Simulation summary

With r²SCAN, we obtain for LaTiGe3 [P6_3/mmc, No. 194] a compression modulus of 97 GPa. With r²SCAN, we obtain for Y2Ni3Si5 [Ibam] a compression modulus of 143 GPa. With GGA-PBEsol, we obtain for Au7Hg [Fm-3m] a compression modulus of 161 GPa. Calculations on Dy2Ho2Ir3 [I2_13, No. 199] with r²SCAN yield a compression modulus of 107 GPa. With r2SCAN+U, we obtain for Ca12Fe4Al4Zr7GeSi4O48 [P1, No. 1] a compression modulus of 134 GPa. With r2SCAN+rVV10, we obtain for K2Cu2ZrTe4 [Fmm2] a compression modulus of 31 GPa. In the lab, SrZrO3 (Pnma) shows a bulk modulus of 157 GPa (powder, quoted from McKnight et al. and Knight and Bull). With r2SCAN+rVV10, we obtain for cubic SrZrO3 a compression modulus of 170 GPa. With r²SCAN, we obtain for Gd4Al4O11 [Pm, No. 6] a compression modulus of 182 GPa. Calculations on BaCuGa2 [Cmcm, No. 63] with r2SCAN+rVV10 yield a compression modulus of 55 GPa. Calculations on Li2ZnGe [F-43m, No. 216] with r2SCAN+rVV10 yield a compression modulus of 58 GPa. Calculations on Al8SbAs7 [F-43m, No. 216] with r²SCAN yield a compression modulus of 72 GPa. Calculations on Mg2CdZn2Se5 [C2] with r2SCAN+rVV10 yield a compression modulus of 57 GPa. Calculations on olivine-type CaMgGeO4 with r2SCAN+U yield a compression modulus of 105 GPa. With r²SCAN, we obtain for BeCdGe2Sb4 [I-4] a compression modulus of 52 GPa. Calculations on YGe2 [Cmmm, No. 65] with r²SCAN yield a compression modulus of 78 GPa. Calculations on Al2GeI8 [C2/m] with r2SCAN+rVV10 yield a compression modulus of 10 GPa. With r²SCAN, we obtain for TbAsO4 [I41/amd] a compression modulus of 144 GPa. With r2SCAN+rVV10, we obtain for RaAg2BiSb [P4/nmm, No. 129] a compression modulus of 54 GPa. With r2SCAN+U, we obtain for SrCu23O24 [P-1, No. 2] a compression modulus of 110 GPa. Calculations on Sc2In4O9 [P-3c1, No. 165] with r2SCAN+rVV10 yield a compression modulus of 185 GPa. Calculations on LuNiGa [Pnma, No. 62] with r²SCAN yield a compression modulus of 110 GPa. With r2SCAN+U, we obtain for LuSc7Cr8Te8O48 [P-1, No. 2] a compression modulus of 177 GPa. Calculations on Lu3SbO7 [Cmcm] with r²SCAN yield a compression modulus of 175 GPa. With r2SCAN+rVV10, we obtain for Ta2Ni3Se8 [Pbam, No. 55] a compression modulus of 37 GPa. Calculations on Ni2HfSb [P6_3/mmc, No. 194] with r²SCAN yield a compression modulus of 165 GPa. With r²SCAN, we obtain for SrCaO2 [P4/mmm, No. 123] a compression modulus of 103 GPa. Calculations on KTlZrS3 [P2_1/m, No. 11] with r2SCAN+rVV10 yield a compression modulus of 41 GPa. Calculations on Ag2GeTeS2 [Imm2, No. 44] with r²SCAN yield a compression modulus of 52 GPa. Calculations on Ti4CN [Imma, No. 74] with r²SCAN yield a compression modulus of 159 GPa. Calculations on La6Au2N [P2_1/c, No. 14] with r²SCAN yield a compression modulus of 44 GPa. With r²SCAN, we obtain for Hg11Cd12CoO24 [C2/m, No. 12] a compression modulus of 92 GPa. With r²SCAN, we obtain for Zr3Tc2Al [P4/mmm] a compression modulus of 148 GPa.